DFT results

Q: What does GGA-PBE give for RuFeZn2 (space group P4/mmm) (P = 6 GPa)?
A: The a-axis lattice constant is 3.082 Å, the c-axis lattice parameter is 5.448 Å, the crystal density is 9.233 g/cc, the nearest-neighbor distance averaged over all atoms is 2.564 Å and the average distance from the Zn site to its 14 nearest neighbors is 2.738 Å.

Task: estimate the r2SCAN meta-GGA result for WC-type HfS (space group P-6m2).
Answer: a-axis lattice constant 3.388 Å, c-axis lattice parameter 3.425 Å, crystal density 10.27 g/cc and nearest-neighbor distance averaged over all atoms 2.600 Å
Measurements on it find a = 3.375, c = 3.435 Å (hexagonal).

Q: What does GGA-PBEsol give for cubic PrO2 (P = 8 GPa)?
A: The a-axis lattice constant is 5.287 Å, the crystal density is 7.773 g/cc, the nearest-neighbor distance averaged over all atoms is 2.289 Å, the minimum first-shell coordination distance d_min of Pr is 2.289 Å, the longest Pr–X distance (X = first-shell neighbor) is 2.289 Å and the volumetric change is -3.866 %.
Experiment gives PrO2 (fluorite, Fm-3m) at ambient pressure a = 5.393 Å (powder, diffraction).

Q: What does rev-vdW-DF2 give for MoReSe3Te (space group P3m1) (P = 3 GPa)?
A: The a-axis lattice constant is 3.353 Å, the c-axis lattice parameter is 12.60 Å, the crystal density is 8.752 g/cc, the nearest-neighbor distance averaged over all atoms is 2.557 Å, the minimum first-shell coordination distance d_min of Se is 2.521 Å and the longest Se–X distance (X = first-shell neighbor) is 2.534 Å.

Task: estimate the GGA-PBEsol result for CdZnSe2 (space group P3m1) (+0.5% biaxial strain in the (0001) plane).
Answer: a-axis lattice constant 4.149 Å, c-axis lattice parameter 6.813 Å, crystal density 5.488 g/cc, nearest-neighbor distance averaged over all atoms 2.497 Å, minimum first-shell coordination distance d_min of Se 2.441 Å and longest Se–X distance (X = first-shell neighbor) 2.630 Å

Q: What does PBE+D3(BJ) give for CuAlNBr (space group R3m)?
A: The a-axis lattice constant is 3.461 Å, the c-axis lattice parameter is 19.11 Å, the crystal density is 4.634 g/cc and the nearest-neighbor distance averaged over all atoms is 2.050 Å.

Q: What does GGA-PBE give for RbFe2S3 (space group Cmcm) (+1.6% [100] uniaxial strain)?
A: The a-axis lattice constant is 9.324 Å, the b-axis lattice constant is 11.48 Å, the c-axis lattice parameter is 5.169 Å, the crystal density is 3.523 g/cc, the nearest-neighbor distance averaged over all atoms is 2.364 Å and the minimum first-shell coordination distance d_min of S is 2.134 Å.
Experiment gives RbFe2S3 (Cmcm) a = 9.22, b = 11.243, c = 5.445 Å (diffraction, on the paper's own axes).

Q: What does GGA-PBEsol give for Ag2In3 (space group C2/m) (P = 2 GPa) (remark: doubtful: the k-mesh, or the interpolation on it, may be too coarse)?
A: The a-axis lattice constant is 5.545 Å, the b-axis lattice constant is 3.238 Å, the c-axis lattice parameter is 11.57 Å, the nearest-neighbor distance averaged over all atoms is 2.874 Å, the minimum first-shell coordination distance d_min of In is 2.873 Å and the longest In–X distance (X = first-shell neighbor) is 3.238 Å.

Q: What does r2SCAN meta-GGA give for MoZrS4 (space group Cmmm)?
A: The a-axis lattice constant is 8.496 Å, the b-axis lattice constant is 8.583 Å, the c-axis lattice parameter is 3.456 Å, the crystal density is 4.157 g/cc and the nearest-neighbor distance averaged over all atoms is 2.431 Å.

Q: What does r2SCAN meta-GGA give for ε-dititanium nitride (space group P4_2/mnm) (-0.8% (001) biaxial strain)?
A: The a-axis lattice constant is 4.903 Å, the c-axis lattice parameter is 3.040 Å, the crystal density is 4.987 g/cc, the nearest-neighbor distance averaged over all atoms is 2.056 Å, the minimum first-shell coordination distance d_min of Ti is 2.056 Å and the longest Ti–X distance (X = first-shell neighbor) is 2.074 Å.
Experimentally, unstrained Ti2N (P42/mnm) has a density of 4.91 g/cm³ (X-ray density). Experimentally, unstrained Ti2N (ε, tetragonal, P42/mnm) has a = 4.94, c = 3.03 Å.

Q: What does PBE+U give for K3NaMnO4 (space group C2/c)?
A: The a-axis lattice constant is 9.988 Å, the b-axis lattice constant is 10.20 Å, the c-axis lattice parameter is 7.081 Å and the cell angle beta (conventional cell) is 92.50 °.

Task: estimate the r2SCAN+D3(BJ) result for Sn2ZnO3 (space group P4/nmm) (at 2 GPa).
Answer: a-axis lattice constant 3.830 Å, c-axis lattice parameter 13.15 Å, crystal density 6.038 g/cc, nearest-neighbor distance averaged over all atoms 2.137 Å, minimum first-shell coordination distance d_min of Zn 1.974 Å and longest Zn–X distance (X = first-shell neighbor) 1.974 Å